{"compound": "monoclinic Ag5CuGe2", "space_group": "Pm", "method": "PET-MAD-S 1.6 (machine-learned potential)", "lowest ω_opt(Γ) (< 0 if imaginary) [cm^-1]": 44.49}
{"compound": "tetragonal K2PdCl4", "space_group": "P4/mmm", "method": "DFT-r2SCAN", "remark": "doubtful", "hole conductivity effective mass (directional harmonic mean) [m₀]": 2.688}
{"compound": "Hf2Zr2CN3", "space_group": "R-3m", "system": "+3% biaxial strain in the (0001) plane", "method": "DFT-PBE", "a-axis length [Å]": 3.348, "c-axis length [Å]": 31.22, "theoretical density [g/cm^3]": 9.752, "mean distance to the closest neighbouring atom [Å]": 2.302, "minimum first-shell coordination distance d_min of C [Å]": 2.327, "maximum first-shell C–neighbour separation r_max [Å]": 2.327}
{"compound": "monoclinic PtNi3SiGe3", "space_group": "Pm", "system": "-2.4% biaxial strain in the (001) plane", "method": "DFT-PBEsol", "D(E) averaged from about 0.2 eV below to about 0.2 eV above E_F [states/eV per atom]": 0.346, "strain energy per atom [meV per atom]": 12.62, "mean in-plane stress σ_∥ (positive = tensile) [GPa]": -6.175}
{"compound": "1:2 ordered perovskite Ba3MgNb2O9", "method": "DFT-PBE", "remark": "without LO-TO splitting", "highest-frequency Γ mode without LO–TO splitting [cm^-1]": 754, "lab value": "highest zone-centre phonon = 789 cm⁻¹ (Raman spectroscopy)"}
{"compound": "trigonal Si3C", "space_group": "P3m1", "method": "DFT-r2SCAN", "D(E) averaged from about 0.4 eV below to about 0.4 eV above E_F [states/eV per atom]": 0.187}
{"compound": "orthorhombic HfSnS4", "space_group": "Cmmm", "method": "DFT-PBEsol", "a-axis length [Å]": 8.457, "cell parameter along the b axis [Å]": 8.591, "c-axis length [Å]": 3.724, "theoretical density [g/cm^3]": 5.223, "mean distance to the closest neighbouring atom [Å]": 2.501}
{"compound": "tetragonal TiFeCoPt", "space_group": "P4mm", "method": "SevenNet-0 (machine-learned potential)", "average volume per atom [Å3/atom]": 13.3}
{"compound": "monoclinic As2Sb2SeTe5", "space_group": "Pm", "system": "+1% biaxial strain in the (001) plane, other dimensions held", "method": "GW (G₀W₀@PBE)", "remark": "doubtful: the k-points may have missed a band edge, or a crossing of bands", "calculated energy band gap [eV]": 0.29}
{"compound": "trigonal MgZnO2", "space_group": "P3m1", "method": "HSEsol", "calculated smallest valence-to-conduction band gap at the same k-point [eV]": 3.430, "lab value": "MgZnO2 (alloy, P63mc): band gap = 4.5 eV (film)"}
{"compound": "kesterite-type Cu2ZnGeSe4", "system": "-2.25% biaxial strain in the (001) plane, other dimensions held", "method": "DFT-PBEsol", "remark": "doubtful: the gap is so narrow that the bands may be crossed or inverted", "calculated smallest valence-to-conduction band gap at the same k-point [eV]": 0.113, "lab value": "unstrained Cu2ZnGeSe4 (I-4): band gap = 1.38 eV (powder, diffuse reflectance)"}
{"compound": "HfGeTi2O8", "space_group": "P422", "method": "DFT-PBE", "formation energy from the elements [eV/atom]": -2.54}
{"compound": "rhombohedral NaCrO2", "space_group": "R-3m", "method": "DFT-PBE", "remark": "doubtful", "D(E) averaged from about 0.2 eV below to about 0.2 eV above E_F [states/eV per atom]": 0.131, "DOS spin polarization near E_F [%]": 72.74}
{"compound": "In6GaAlN8", "space_group": "Pm", "system": "at 3 GPa", "method": "DFT-PBE", "maximum first-shell Ga–neighbour separation r_max [Å]": 2.120, "volumetric strain [%]": -2.153}
{"compound": "ZrPtNi2Si4", "space_group": "Pm", "system": "+4.5% shear strain between [010] and [001]", "method": "DFT (LDA)", "D(E) averaged from about 0.2 eV below to about 0.2 eV above E_F [states/eV per atom]": 0.396}
{"compound": "monoclinic Ge2InSbTe5", "space_group": "Cm", "method": "DFT-PBE", "calculated smallest valence-to-conduction band gap at the same k-point [eV]": 0.393}